r2SCAN meta-GGA predicts that a (0 1 0)-oriented Ti3Ta5Ir8Cu3Si8 surface in Amm2 has a surface energy of 2.36 J/m2.

HSE06, as a correction to r2SCAN+rVV10 predicts that a (1 1 0)-oriented Mg2GaPN4 surface in Pmn2_1 has an ionisation energy by HSE06 at the most stable face of 5.01 eV and an electron affinity by HSE06 of 0.92 eV.

r2SCAN meta-GGA predicts that Ba2Ta7O9S in P4/nmm has a volume of 14.5 Å³/atom.

r2SCANh predicts that Tb4As2Se3 in Cm (remark: 4f moments left out) has a net magnetic moment of 0.00 μB/atom.

r2SCAN+rVV10 predicts that AgGa11O12F12 in C2 has a calculated band gap of 1.19 eV.

r2SCAN meta-GGA predicts that Ti3Au3C2 in R-3m has a formation energy of -0.69 eV/atom.

RPBE gives a (10-14)-oriented ordered ScAs0.5P0.5 surface in R-3m (remark: on (10−14), O next to Sc, H to P and Sc) a barrier to splitting gaseous H2O in RPBE of 0.30 eV, a barrier to splitting adsorbed H2O in RPBE of 0.78 eV and a transition-state energy for splitting H2O in RPBE of 0.30 eV.

r2SCAN meta-GGA predicts that BaTiTeO6 in P-31c has a formation energy of -2.48 eV/atom.

HSE06 hybrid DFT predicts that KCuO in Cmcm has a volume of 22.0 Å³/atom. In experiments on KCuO (I-4m2), the volume is 19.82 Å³/atom (diffraction).

r2SCAN meta-GGA predicts that MgInSbTe in Pmn21 has a shear modulus of 17 GPa and a Young's modulus of 45 GPa.

r2SCAN meta-GGA gives HfNi in Pnma a density of 12.28 g/cm³, an energy above competing phases of 15 meV/atom, a cohesive energy of 5.99 eV/atom and a states at Fermi level of 0.60 per eV per atom.

r2SCAN+rVV10 predicts that the (210) surface of LiPt2Al in Fm-3m has a surface energy of 1.93 J/m2.